Simulation summary

Q: What does r2SCAN+rVV10 give for Zr3SSe5 [P3m1] (remark: without LO-TO splitting)?
A: The maximum zone-center phonon frequency (no LO-TO splitting) is 314 1/cm.

Q: What does hybrid DFT (HSE06) give for Hf3VSi4 [Pmmm]?
A: The density of states N(E) averaged over approximately E_F ± 0.2 eV is 0.365 states/eV per atom.

Task: estimate the r2SCAN+D3(BJ)+SOC result for HgGaBr4 [P-1].
Answer: formation energy -1.00 eV/atom

Task: estimate the r2SCAN+D3(BJ)-ATM result for Ag6Sc2Mg3Ca [I4mm].
Answer: volume 19.6 Å3/atom

Q: What does PET-OMat-S (machine-learned potential) give for MgHg2STe2 [P3m1]?
A: The formation energy is -0.45 eV/atom.

Q: What does MS-B86bl give for Al4CuRu3 [P4/mmm]?
A: The calculated bandgap energy is 0.00 eV.

Task: estimate the hybrid DFT (HSE06) result for Y2CN2O2 [P63/mmc] (+0.75% uniaxial strain along [0001]).
Answer: calculated direct gap E_g,dir 5.150 eV

When unstrained HfO2 (monoclinic, P21/c) is measured, the smallest direct gap is 5.61 eV (powder, 300 K, diffuse reflectance).
Q: What does DFT (PBEsol) give for HfO2 [Pmn2_1] (under +3.38% shear between [100] and [010])?
A: The calculated direct gap E_g,dir is 3.965 eV.

Task: estimate the optPBE-vdW result for Ba4SiGeS4Se4 [Pm] (uniaxial strain ε = +0.75% along [010]).
Answer: calculated direct gap E_g,dir 2.179 eV

Measurements on SO2 (Aea2) find a highest zone-centre phonon of 1322 cm⁻¹ (infrared absorption).
Q: What does vdW-DF-C09 give for SO2 [P2_12_12_1] (remark: without LO-TO splitting)?
A: The maximum zone-center phonon frequency (no LO-TO splitting) is 1202 1/cm.

Q: What does MACE-MPA-0 (machine-learned potential) give for BiAuRb2 [Cmcm]?
A: The volume is 40.8 Å3/atom.

Task: estimate the DFT (r2SCAN) result for Al4GaSb5 [I-4m2].
Answer: elastic stiffness constant C13 40.23 GPa, elastic stiffness constant C33 85.58 GPa, elastic stiffness constant C44 41.50 GPa, VRH Poisson's ratio 0.253, empirical-model Hv 4.978 GPa and longitudinal wave velocity of the polycrystalline aggregate 4.737 km/s

Q: What does DFT (PBEsol) give for Sc3S4 [I4/mmm] (biaxial ε_∥ = -0.8%, (100) plane)?
A: The density of states N(E) averaged over approximately E_F ± 0.2 eV is 0.257 states/eV per atom, the E_strained − E_unstrained is 1.802 meV per atom and the half-trace of the in-plane stress tensor (compression negative) is -1.967 GPa.

Q: What does TPSS give for Al4GaN2P3 [I-4m2] (remark: doubtful: it includes the strain energy of another functional's geometry)?
A: The formation energy is -0.67 eV/atom.

Q: What does hybrid DFT (HSE06) give for GaAgTe2 [I-42d] (biaxial ε_∥ = -1.5%, (110) plane)?
A: The lowest zone-center optical phonon frequency (negative if imaginary) is 30.54 1/cm.

Q: What does LDA+U give for CdNaCsS2 [I-4m2]?
A: The calculated direct gap E_g,dir is 1.677 eV.

Task: estimate the hybrid DFT (HSE06) result for Ag2CdZr [I-4m2].
Answer: calculated bandgap energy 0.00 eV

Q: What does PET-OMat-S (machine-learned potential) give for Mn5Si [Cmmm] (6 GPa)?
A: The volume is 10.7 Å3/atom.

Q: What does DFT (PBEsol) give for CdGe2O5 [C2/c] (remark: doubtful)?
A: The direction-averaged hole mass m_h (harmonic mean) is 3.181 m0.

Task: estimate the LDA (VWN) result for TaVP2 [Imm2] (cell parameters taken from VMoP2).
Answer: calculated bandgap energy 0.00 eV

Q: What does PET-OMat-S (machine-learned potential) give for CrC4 [Pnnm] (cell parameters taken from CrB4)?
A: The highest zone-center phonon frequency of the computed cell is 1359 1/cm.

Task: estimate the DFT (PBEsol) result for MgBaS2 [Cmcm].
Answer: electron band mass 0.47 m0

Q: What does SevenNet-0 (machine-learned potential) give for TiZrP2O [C2/m]?
A: The formation energy is -1.61 eV/atom.

Task: estimate the DFT (r2SCAN) result for Mo2ZrO8 [C2/c].
Answer: static k value 13.6

Task: estimate the hybrid DFT (HSE06) result for Zn2La3Si [Cmmm] (cell parameters taken from La3Zn2Ga).
Answer: density of states N(E) averaged over approximately E_F ± 0.2 eV 0.684 states/eV per atom

Q: What does HSE06+D3(BJ) give for AuAg3TeSe [Cm] (remark: doubtful: it includes the strain energy of another functional's geometry)?
A: The enthalpy of mixing ΔH_mix from the P4mm end members Ag4TeSe and Au4TeSe is -19.06 meV per atom.

Task: estimate the DFT (PBEsol) result for RhV2 [Fd-3m].
Answer: formation energy -0.20 eV/atom

Task: estimate the hybrid DFT (HSE06) result for CaSrGe2 [Amm2].
Answer: density of states N(E) averaged over approximately E_F ± 0.4 eV 0.303 states/eV per atom, highest zone-center phonon frequency of the computed cell 209.1 1/cm and enthalpy of mixing ΔH_mix from the Cmcm end members SrGe and CaGe 11.34 meV per atom

Q: What does hybrid DFT (HSE06) give for RhRbS2 [R-3m]?
A: The calculated bandgap energy is 2.12 eV.

Task: estimate the r2SCAN+SOC result for Zn3Co6Si2Ge [Cmmm] (biaxial ε_∥ = +2%, (001) plane).
Answer: volume 11.2 Å3/atom

Task: estimate the Stillinger-Weber (force field) result for CdZn3Se4 [R3m] (-1.2% biaxial strain in the (11-20) plane) (remark: without LO-TO splitting).
Answer: maximum zone-center phonon frequency (no LO-TO splitting) 334 1/cm

Task: estimate the PET-OMAD-S (machine-learned potential) result for In3GaPAs3 [R3m].
Answer: formation energy -0.19 eV/atom